{"compound": "SmZrF₇", "space_group": "P2₁", "method": "PBE0", "remark": "4f levels left out", "calculated band gap [eV]": 9.2}
{"compound": "Rb₂Zn₃TeS₃", "space_group": "Cc", "method": "r2SCAN+rVV10", "volume [Å³/atom]": 26}
{"compound": "SiAsO₃F", "space_group": "Pnma", "method": "r2SCAN+rVV10", "density [g/cm³]": 3.39, "energy above competing phases [meV/atom]": 24, "cohesive energy [eV/atom]": 5.26}
{"compound": "EuCoAl₃Si", "space_group": "Cmcm", "method": "r²SCAN", "energy of formation [eV/atom]": -0.4}
{"compound": "FeAsSe", "space_group": "P2₁/c", "method": "r²SCAN", "largest atomic moment [μB]": 1.14, "magnetisation [T]": 0.00, "size of the spin polarisation at Fermi level [%]": 0.0, "lead of parallel spins over the best other order [meV per magnetic atom]": -24}
{"compound": "ZnP₂O₆", "space_group": "I4₁22", "method": "GGA-PBE", "volume [Å³/atom]": 29, "experiment": "ZnP2O6 (C2/c): volume 11.31 Å³/atom (diffraction)"}
{"compound": "Gd₄Mg₂Cu₃", "space_group": "Cmmm", "method": "r²SCAN", "energy of formation [eV/atom]": -0.1}
{"compound": "Co3H2", "space_group": "I4/mmm", "method": "GGA-PBE", "density [g/cm³]": 7.81, "energy above competing phases [meV/atom]": 120, "cohesive energy [eV/atom]": 3.80, "states at Fermi level [per eV per atom]": 0.68}